DFT results

C18H12N2O2 (space group C2, #5)
functional: HSE06+D3(BJ)
remark: doubtful: it includes the strain energy of another functional's geometry
ΔHf: 0.0 eV per atom

Ir7Ga (space group Fm-3m, #225)
functional: r2SCAN
lattice parameter a: 7.683 Å
theoretical density: 20.73 g cm⁻³
average nearest-neighbor distance: 2.716 Å

TiIrCu4 (space group F-43m, #216), (001) plane strained biaxially by -1.2%
functional: r2SCAN+rVV10+SOC
near-Fermi-level density of states (DOS, window half-width ≈ 0.2 eV): 0.759 states/eV per atom
E_strained − E_unstrained: 4.053 meV atom⁻¹
mean in-plane stress σ∥ (positive = tensile): -4.480 GPa

PoAsBr (space group P3m1)
functional: r2SCAN+D3(BJ)
conduction-band effective mass: 0.19 mₑ

IrAlF6 (space group R-3, #148)
functional: r2SCAN
volume per atom: 11 Å^3/atom

ZrNiSn half-Heusler
functional: SevenNet-0 (machine-learned potential)
speed of sound (longitudinal, polycrystalline): 4.529 km s⁻¹
vt (polycrystal): 1.985 km s⁻¹
θD from elastic constants: 247.9 K
measured: Debye temperature = 398 K (from elastic constants, speeds of sound)

GaSb (space group Pa-3, #205)
functional: PBEsol
volume per atom: 26 Å^3/atom

Rh2CoPtAl4 (space group R-3m, #166)
functional: HSE06
near-Fermi-level density of states (DOS, window half-width ≈ 0.2 eV): 0.144 states/eV per atom
near-EF spin polarization: 25.57 %
max. atomic spin moment ms: 1.670 μ_B

Cu2CoAl4 (space group P4/mmm)
functional: PBEsol
volume per atom: 14 Å^3/atom

Ge2W (space group I4/mmm, #139)
functional: r2SCAN
near-Fermi-level density of states (DOS, window half-width ≈ 0.2 eV): 0.208 states/eV per atom
mean Fermi velocity ⟨vF⟩: 4.689 10⁵ m/s

SnS (space group P-6m2, #187)
functional: HSE06
computed energy band gap: 0.0 eV
measured: SnS (alpha-SnS, orthorhombic Pnma): band gap = 1.05 eV

YAgCuSn (space group F-43m)
functional: LDA
volume per atom: 18 Å^3/atom